| Compound | Symmetry | experiment | Functional | Result |
|---|---|---|---|---|
| Ni2NbAl | Fm-3m | a = 5.974 Å (Cu2MnAl type) | HSE06+D3 | lattice constant a 5.854 Å |
| zinc blende mercury(II) selenide | F-43m, #216 | shear modulus 14.8 GPa (isotropic average of measured elastic constants), Poisson's ratio 0.361 (isotropic average of measured elastic constants), C11 62.2 GPa (ultrasonic wave velocities), C12 51.05 GPa (0 K, 10 MHz ultrasonic pulse-echo) | rev-vdW-DF2 | isotropic shear modulus 12.0 GPa; isotropic Young's modulus 33.0 GPa; isotropic Poisson's ratio 0.380; elastic constant C11 54.0 GPa; elastic constant C12 42.0 GPa; elastic constant C13 42.0 GPa |
| Co2MnSn | Fm-3m | a = 6 Å (L21, 298 K) | vdW-DF-cx | lattice constant a 5.914 Å |
| rhombohedral tetraboron carbide | - | a = 5.6, c = 12.12 Å | r2SCAN | lattice constant c 12.070 Å |
| hexagonal cupric selenide | - | formation enthalpy -39.5 kJ/mol (α, 298.15 K, direct synthesis calorimetry) | HSE06 | formation energy -0.2 eV per atom |
| 1T-ZrS2 | P-3m1 | static permittivity 34.5 (CdI2 type, in the basal plane, 298 K, infrared reflectance) | HSE06+D3 | static dielectric constant 28 |
| cadmium dichloride (CdCl2) | R-3m, #166 | band gap 6.4 eV (single crystal, near-normal-incidence reflectance) | HSE06 | computed band gap 5.1 eV |
| HfAu | P4/nmm, #129 | - | PET-OMATPES (a learned potential that was trained on r2SCAN), at its own relaxed structure and not DFT's | volume 19 Å³ per atom |
| cubic rubidium hexabromotellurate(IV) | - | - | BLYP | volume 42 Å³ per atom |
| β-cobalt monoaluminide | - | - | PBE+D3 | volume 11 Å³ per atom |
| rock salt calcium monoselenide | - | electronic permittivity 5.1 (rock-salt) | HSE06 | electronic permittivity 4.96 |
| CuAl2-type Zr2Ni | - | - | PBE | spin moment of Ni 0.00 μB |